Computed values

| crystal | symmetry | system | functional | result | experimental value |
|---|---|---|---|---|---|
| Ag2Zn(CO3)2 | R-3 | - | r2SCAN+rVV10 | volume 11 Å³/atom | - |
| BiRbTe$_{2}$ | R$\bar{3}$m | - | r2SCAN+rVV10 | bulk modulus 30 GPa | - |
| Ti5CN4 | R-3m | - | DFT-r2SCAN | shear modulus 205 GPa; Young's modulus 498 GPa | Ti5CN4 (alloy, Fm-3m): Young's modulus = 451 GPa (298 K, sound velocity) |
| Ag2CdSiTe4 | I-4 | - | r2SCAN+rVV10 | density 5.80 g/cm³; energy above competing phases 6 meV/atom; cohesive energy 3.00 eV/atom | - |
| Ba$_{2}$O$_{3}$Pt | Imm2 | gap: HSE06, wavelength: 589, thickness: 500 | an independent-particle absorption spectrum (r2SCAN, shifted to HSE06's gap) | calculated height of the onset of absorption above the band gap 0.60 eV; refractive index at 589 nm 2.43; birefringence at 589 nm 0.311 | - |
| Ru$_{4}$SiTi$_{3}$ | R$\bar{3}$m | - | DFT-r2SCAN | formation energy -0.9 eV/atom | - |
| cubic pyrochlore Ca$_{2}$Nb$_{2}$O$_{7}$ | - | - | DFT-HSE06 | calculated least direct gap 2.92 eV | - |
| (001)-oriented BaMn$_{2}$P$_{2}$ surface | I4/mmm | - | DFT-r2SCAN | surface energy 0.7 J/m2 | - |
| BiIn31O48 | R3 | - | r2SCANh | calculated band gap 1.6 eV | - |
| AlGa$_{15}$Ir$_{24}$La$_{8}$ | Cmm2 | - | DFT-r2SCAN | calculated band gap 0.0 eV | - |
| Pt$_{2}$RbS$_{3}$ | R$\bar{3}$m | - | DFT-r2SCAN | formation energy -0.8 eV/atom | - |
| O$_{6}$Sc$_{3}$Ti | Ia$\bar{3}$ | - | r2SCAN+rVV10 | bulk modulus 191 GPa | - |